Compound, Space group, Case, Method, Remark, Result, expt.
Ni3Sn-type Mg0.75Cd0.25, -, -, rev-vdW-DF2, -, V/N 21.6 Å³/atom, -
UAs2, P4/nmm, -, vdW-DF2, -, spin moment per U atom 2.02 Bohr magnetons, "ordered moment 1.6 μB (tetragonal, for U, neutron diffraction)"
tetragonal WNa3O4Cl, P4/nmm, -, AM05, -, a-axis lattice constant 7.573 Å; c-axis length 5.384 Å, "a = 7.518, c = 5.36 Å (293 K, diffraction)"
orthorhombic NiNb2O6 (nickel niobium oxide), Pbcn, -, optB88-vdW, -, calculated energy gap 1.33 eV, band gap 2.2 eV (columbite-type orthorhombic)
cubic Ta, Im-3m, -, vdW-DF-cx, -, compressional wave velocity vp 4.19 km/s; transverse sound velocity 1.98 km/s; Debye temperature 255 K, "longitudinal speed of sound 4.16 km/s (polycrystal), transverse speed of sound 2036 m/s, or 2.036 km/s (293 K), Debye temperature 245 K (bcc, 298 K)"
c-BAs, -, -, r²SCAN+rVV10, -, calculated energy gap 1.33 eV, "band gap 1.82 eV (cubic (zinc blende), single crystal, 300 K, UV-visible absorption)"
bytízite (Cu3SbSe3), -, at the r2SCAN geometry, HSE06 with spin-orbit coupling, -, calculated energy gap 1.27 eV, "band gap 0.95 eV (powder, 295 K, optical absorption edge)"
hexagonal Lu5Si3 (lutetium silicide), P63/mcm, -, HSE06 hybrid DFT, -, a-axis lattice constant 8.231 Å; c-axis length 6.174 Å, "a = 8.21, c = 6.14 Å (Mn5Si3 type)"
RbAg2SbS4, P3221, -, HSEsol, -, calculated energy gap 1.75 eV, -
chalcopyrite CdSnP2, I-42d, -, HSE06 hybrid DFT, -, calculated energy gap 1.17 eV, "band gap 1.17 eV (chalcopyrite, direct, lowest interband transition A)"
fluorite CdF2, Fm-3m, -, revPBE+D3, without LO-TO splitting, ω_max(Γ) 292 cm-1, "highest zone-centre phonon 315 cm⁻¹ (300 K, Raman scattering)"
defect chalcopyrite Ga2ZnSe4, -, -, DFT-LDA, -, calculated Eg (direct) 1.44 eV, "band gap 2.47 eV (powder, 295 K, diffuse reflectance)"
scheelite-type MoBaO4, I41/a, -, revPBE, -, bulk modulus K 48 GPa, "bulk modulus 56 GPa (scheelite, high-pressure synchrotron powder X-ray diffraction)"
Al2Mo3O12, P21/c, -, B3LYP, -, V/N 15.7 Å³/atom, -
α-NiS, P63/mmc, -, BLYP, in its own antiferromagnetic order, net magnetization 0.00 Bohr magnetons per atom, -
Zr2Ga, I4/mcm, -, PBE0, -, net magnetization 0.00 Bohr magnetons per atom, -
trigonal EuMg2Sb2 (europium magnesium antimonide), P-3m1, -, HSEsol, -, a-axis lattice constant 4.674 Å; c-axis length 7.670 Å, "a = 4.695, c = 7.724 Å (X-ray diffraction)"
CrAs, Pnma, -, DFT-LDA, -, isotropic modulus of rigidity 105 GPa; E_iso 262 GPa; ν (polycrystalline) 0.249; second-order elastic constant C11 311 GPa; second-order elastic constant C12 139 GPa; second-order elastic constant C13 139 GPa, -
PbVO2(SeO3)F, Pbca, -, HSEsol, -, heat of formation -1.77 eV per atom, -
rocksalt BaO, Fm-3m, at the r2SCAN geometry, AFQMC, -, atomisation energy per atom 5.12 eV per atom, cohesive energy 5.0837 eV per atom (0 K)
monoclinic BiVO8Se2, P21/c, -, r²SCAN+D4, -, a-axis lattice constant 6.779 Å; b-axis length 7.108 Å; c-axis length 27.147 Å; lattice parameter β 90.41 deg, -
L12 ScPt3, Pm-3m, -, vdW-DF2, -, a-axis lattice constant 4.130 Å, a = 3.958 Å (ordered Cu3Au type)
monoclinic Cu2GeS3, Cc, -, AM05, -, compressional wave velocity vp 5.37 km/s; transverse sound velocity 2.84 km/s; Debye temperature 357 K, "longitudinal speed of sound 5.66 km/s (298 K, ultrasonic), Debye temperature 254 K (300 K)"
trigonal Ni31Si12 (nickel silicide), P321, -, DFT (PBE), -, bulk modulus K 200 GPa, -